Simulation summary

Crystal & Symmetry & System & Theory & Valence band maximum below the vacuum level [eV] & observed \\
\hline
CaCu$_{2}$S$_{2}$(10$\bar{1}$1) & #164 & Cu-terminated, with S beneath, from the bulk band edges & r²SCAN & 4.0 & - \\
Cu$_{2}$CdSiSeS$_{3}$(010) & #8 & Cu-terminated, with S beneath, from the bulk band edges & r²SCAN & 5.6 & - \\
Sr5In2P6 & Pbam & (010) surface, ending in P over Sr, In and P, from the bulk band edges & r²SCAN+rVV10 & 3.7 & - \\
Na$_{2}$CrO$_{4}$·4H$_{2}$O(011) & #14 & H-terminated, with a half-occupied layer of O, a half-occupied layer of O, H, NaH$_{2}$ and OH$_{2}$ beneath, from the bulk band edges & HSE06 & 8.0 & - \\
Hf$_{2}$NiRuSb$_{2}$(110) & #122 & Hf$_{2}$NiRuSb$_{2}$-terminated, with Hf$_{2}$NiRuSb$_{2}$ beneath, from the bulk band edges & HSE06 & 4.2 & - \\
GeSb$_{4}$Se$_{7}$(0001) & #164 & Se-terminated, with Sb, Se and Sb beneath, from the bulk band edges & r²SCAN+rVV10 & 5.1 & - \\
Pb$_{7}$SnTe$_{8}$(311) & #225 & terminated by 2 Pb (out of Pb$_{3}$Sn), with a half-occupied layer of Te, a half-occupied layer of Pb and 4 Te beneath, from the bulk band edges & HSE06 & 4.1 & - \\
BaTeF$_{6}$(010) & #43 & F-terminated, with F beneath, from the bulk band edges & HSE06 & 9.6 & - \\
perovskite potassium trifluoronickelate(110) & #221 & terminated by a half-occupied layer of F, with KNiF beneath, from the bulk band edges & HSE06 & 8.8 & - \\
lanthanum(III) fluoride (LaF$_{3}$) & #185 & (10$\bar{1}$0) surface plane, F-terminated, with LaF, F and LaF$_{3}$ beneath, from the bulk band edges & HSE06 & 9.2 & LaF3 (P-3c1): ionisation energy 11.7 eV (film, ultraviolet photoemission threshold) \\
Cs$_{3}$Zr$_{7}$BCl$_{20}$(01$\bar{1}$2) & #167 & Cl-terminated, with Cl beneath, from the bulk band edges & r²SCAN+rVV10 & 4.5 & - \\
Cu$_{2}$ZnGeTeS$_{3}$(010) & #8 & ZnGeTeS-terminated, with Cu beneath, from the bulk band edges & r²SCAN & 5.4 & - \\
RuSi$_{4}$P$_{4}$(101) & #1 & terminated by a half-occupied layer of P, with P and Si beneath, from the bulk band edges & HSE06 & 6.2 & - \\
C$_{4}$H$_{5}$LiO$_{2}$(20$\bar{1}$) & #15 & terminated by H (out of H$_{3}$CO), with HC, H, C, H$_{2}$CO (out of H$_{3}$CO) and LiC beneath, from the bulk band edges & r²SCAN+rVV10 & 6.4 & - \\
Sr$_{4}$AlNbO$_{8}$(102) & #14 & O-terminated, with Nb beneath, from the bulk band edges & r²SCAN & 5.5 & - \\
ordered Mg$_{0.5}$Cd$_{0.5}$Te(102) & #122 & MgCdTe$_{2}$-terminated, with MgCdTe$_{2}$ beneath, from the bulk band edges & r²SCAN+rVV10 & 5.9 & - \\
AgPtAsS$_{2}$(001) & #36 & As-terminated, with AgPt beneath, from the bulk band edges & r²SCAN & 5.0 & - \\
BaMgNiF$_{6}$(10$\bar{1}$1) & #163 & F-terminated, with F and Mg beneath, from the bulk band edges & r²SCAN+U & 7.5 & - \\
Cu$_{2}$InGaTe$_{2}$Se$_{2}$(110) & #5 & Cu-terminated, with Se beneath, from the bulk band edges & HSE06 & 5.3 & - \\
Cs$_{2}$NaC$_{6}$N$_{9}$(21$\bar{3}$0) & #176 & terminated by 0.5 N (out of NaN), with C, 2 N (out of CN$_{2}$), C, a half-occupied layer of N, Cs, C (out of CN$_{2}$), N, NaN$_{0.5}$ (out of NaN) and N beneath, from the bulk band edges & r²SCAN & 6.6 & - \\
alpha-niobium(IV) oxide(110) & #88 & O-terminated, with O and Nb beneath, from the bulk band edges & HSE06 & 5.7 & - \\
vacancy-ordered double perovskite caesium hexachloroplatinate(331) & - & terminated by 2 Cl, with CsCl beneath, from the bulk band edges & r²SCAN+rVV10 & 7.2 & - \\
La$_{3}$Au$_{3}$Bi$_{4}$(211) & #220 & Bi-terminated, with La beneath, from the bulk band edges & r²SCAN+rVV10 & 4.2 & - \\
Cd$_{2}$Sn$_{2}$SbP$_{3}$(100) & #5 & terminated by a half-occupied layer of SbP, with Sn beneath, from the bulk band edges & HSE06 & 5.3 & - \\